Computed values

At the r²SCAN shifted to the HSE06 gap level, ThVO4Br (space group C2/m) shows a refractive index for 589 nm light polarised parallel to the b-axis of 2.00, a RI at 589 nm (3° from the c axis) of 2.19 and an index of refraction at 589 nm approximately perpendicular to the bc-plane of 2.24.

At the r²SCAN shifted to the HSE06 gap level, K2CrPu3O12 (space group C2/m) shows a RI at 589 nm (56° from the c axis) of 2.70, an index of refraction at 25° to the a-axis for a wavelength of 589 nm of 2.96 and a refractive index for 589 nm light polarised parallel to the b-axis of 3.18.

At the r²SCAN+U shifted to the HSE06 gap level, KZnCrF6 (space group P-31c) shows an ordinary index n_o at 589 nm (E ⊥ c) of 1.45 and a real part of the refractive index for E ∥ c at 589 nm of 1.43.

According to r²SCAN+rVV10 shifted to the HSE06 gap, C14H16O3 (space group P21/m) has a refractive index for 589 nm light polarised parallel to the b-axis of 1.56, an index of refraction at 589 nm approximately perpendicular to the bc-plane of 1.82 and a RI at 589 nm (10° from the c axis) of 2.43.

According to r²SCAN shifted to the HSE06 gap, Ba(SCN)2 (barium thiocyanate) (space group C2/c) has a RI at 589 nm (32° from the c axis) of 1.65, an index of refraction at 32° to the a-axis for a wavelength of 589 nm of 1.98 and a refractive index for 589 nm light polarised parallel to the b-axis of 2.11.

At the r²SCAN+rVV10 shifted to the HSE06 gap level, K2As3 (space group Fmmm) shows a refractive index at 589 nm for light polarized along a of 2.05, a refractive index for 589 nm light polarised parallel to the b-axis of 1.87 and a real part of the refractive index for E ∥ c at 589 nm of 1.00.

According to r²SCAN+rVV10 shifted to the HSE06 gap, Bi6SnTe10 (space group R-3m) has an ordinary index n_o at 589 nm (E ⊥ c) of 6.70 and a real part of the refractive index for E ∥ c at 589 nm of 6.84.

At the r²SCAN+rVV10 shifted to the HSE06 gap level, Cs3Np2OCl10 (space group I4/mmm) shows an ordinary index n_o at 589 nm (E ⊥ c) of 1.86 and a real part of the refractive index for E ∥ c at 589 nm of 1.63.

According to r²SCAN shifted to the HSE06 gap, Y2Ti2O7 (space group Cmc21) has a refractive index at 589 nm for light polarized along a of 2.15, a refractive index for 589 nm light polarised parallel to the b-axis of 2.18 and a real part of the refractive index for E ∥ c at 589 nm of 2.16. In the lab, Y2Ti2O7 (Fd-3m) shows a refractive index of 2.34 (quoted bulk value).

At the r²SCAN+rVV10 shifted to the HSE06 gap level, SbH3C2O4F6 (space group Cc) shows an index of refraction at 61° to the a-axis for a wavelength of 589 nm of 1.44, a refractive index for 589 nm light polarised parallel to the b-axis of 1.48 and a RI at 589 nm (18° from the c axis) of 1.61.

According to r²SCAN+U shifted to the HSE06 gap, Fr2VOF4·H2O (space group C2/c) has an index of refraction at 37° to the a-axis for a wavelength of 589 nm of 1.56, a RI at 589 nm (39° from the c axis) of 1.59 and a refractive index for 589 nm light polarised parallel to the b-axis of 1.69.

At the r²SCAN shifted to the HSE06 gap level, K3In(AsO4)2 (space group C2/m) shows a refractive index for 589 nm light polarised parallel to the b-axis of 1.70, a n (λ = 589 nm, E nearly ⊥ ab) of 1.70 and an index of refraction at 3° to the a-axis for a wavelength of 589 nm of 1.71.